DFT results

## θ-TaN (space group P-6m2)
PET-MAD-S 1.6 (machine-learned potential) results
cell volume per atom: 10.7 Å^3/atom
experiment: volume = 10.78 Å³/atom (diffraction)

## monoclinic In5GaN6 (space group Cm), +1.6% uniaxial strain parallel to [001]
GFN1-xTB (tight binding) results
cell volume per atom: 16.6 Å^3/atom

## tetragonal CoNiSi4 (space group P4/mmm), biaxial ε_∥ = -1.5%, (001) plane
PBEsol results
strain perpendicular to the (001) plane: 1.856 %

## tetragonal ordered LiTa0.5Nb0.5O3 (space group P4/m)
MS2 results
remark: doubtful
hole effective mass m_h* harmonically averaged over directions: 1.760 m_0

## FeSe, freestanding sheet, in-plane ε_xx = ε_yy = +1.5%
PBEsol results
remark: doubtful; without LO-TO splitting
top zone-centre optical mode: 338 cm-1

## orthorhombic ordered Rb0.5Li0.5TaO3 (space group Pmm2), -1% uniaxial strain parallel to [100]
HSE06@PBE results
calculated band gap: 4.04 eV

## rhombohedral Cs2In2Br3F3 (space group R3m), biaxial ε_∥ = +2.4%, (0001) plane
LDA results
strain perpendicular to the (0001) plane: -1.808 %

## monoclinic Bi4NO4Br (space group C2/m)
LDA results
m_e*: 0.24 m_0

## tetragonal Pb2FeTaO6 (space group P4/mmm), biaxial ε_∥ = -2%, (100) plane
MACE-MPA-0 (machine-learned potential) results
cell volume per atom: 13.0 Å^3/atom

## VNbO4 (space group Cmmm)
r²SCAN results
net magnetization: 0.33 μB per atom

## hexagonal Hf4AlC3 (space group P63/mmc)
PET-OMAD-S (machine-learned potential) results
remark: without LO-TO splitting
top zone-centre optical mode: 627 cm-1

## C14 Laves phase ThMn2, [0001]–[1-100] shear strain: +1.5%
MACE-MPA-0 (machine-learned potential) results
strain energy E_s: 0.220 meV per atom
shear stress σ_s: 0.270 GPa

## orthorhombic MnGeO4 (space group Cmmm)
revPBE results
remark: not the ground state
net magnetization: 0.50 μB per atom

## orthorhombic CaMg4Co (space group Cmmm)
PBE results
calculated band gap on the k-point mesh, which may exceed the true gap (0 if below 0.1 eV): 0.00 eV

## In3GaO6 (space group R3), -1% biaxial strain in the (0001) plane
HSE06@PBE results
calculated minimum vertical band gap: 2.752 eV

## anosovite-type Ta3N5, biaxial ε_∥ = -0.8%, (001) plane
PBE results
calculated minimum vertical band gap: 1.474 eV

## monoclinic HfMo3N4 (space group P2/m)
RPBE results
average DOS within approximately ±0.2 eV of the Fermi level: 0.455 states/eV per atom

## Sn4Ge3Si3 (space group R3m), +1.8% shear strain between [11-20] and [0001]
PBE results
calculated band gap: 0.00 eV

## hexagonal ScTlS2 (space group P63/mmc), +2.4% biaxial (10-10) strain at constant perpendicular cell length
PBE results
remark: doubtful
m_e*: 1.43 m_0

## ScNi2 (space group Fd-3m)
PBEsol results
lowest zone-centre optic mode frequency (negative when imaginary): 112.8 cm-1

## LiGaSTe (space group R3m)
PET-MAD-S 1.6+D3(BJ) (machine-learned potential) results
lowest zone-centre optic mode frequency (negative when imaginary): 83.24 cm-1

## wurtzite AlN, +1.2% uniaxial strain parallel to [0001]
PBE results
calculated minimum vertical band gap: 4.171 eV
experiment: unstrained AlN (2H, P63mc): band gap = 6.2 eV (direct)

## Mg3Cu3Bi4 (space group P-43m)
PBE results
cell volume per atom: 27.5 Å^3/atom

## orthorhombic MnCoPtNi (space group Pmmm)
MACE-MPA-0 (machine-learned potential) results
cell volume per atom: 12.9 Å^3/atom

## trigonal W2Ag (space group P-3m1)
PBE results
ρλ figure of merit for basal-plane transport: 9.452 10⁻¹⁶ Ω m²
ρλ product along [001]: 8.015 10⁻¹⁶ Ω m²

## monoclinic Sc2AlN3 (space group C2/m)
PBEsol results
cell volume per atom: 10.3 Å^3/atom

## tetragonal ZrSiC2 (space group P4/mmm)
SevenNet-l3i5 (machine-learned potential) results
remark: doubtful: it relaxed to a cell whose proportions differ from the given one's by over 8%
bulk modulus B_0: 207 GPa

## tetragonal CdTeMoO6 (space group P-421m), biaxial ε_∥ = -2.4%, (001) plane
rev-vdW-DF2 results
calculated band gap: 2.95 eV
experiment: unstrained CdTeMoO6 (tetragonal, P-421m): band gap = 3.59 eV

## hexagonal CO2 (space group P6222)
PBEsol results
remark: doubtful: it includes the strain energy of another functional's geometry
total energy with respect to the P41212 structure: 239.4 meV per atom

## SnGeTe2 (space group Cm)
PET-OMAD-S (machine-learned potential) results
remark: doubtful
cell volume per atom: 28.3 Å^3/atom

## cubic LaSnAlTiO6 (space group F-43m), +2% uniaxial strain parallel to [111]
SCAN results
calculated band gap: 1.87 eV

## tetragonal ordered CuAl0.5Ga0.5S2 (space group I-4), biaxial ε_∥ = -3%, (001) plane
LDA results
m_e*: 0.16 m_0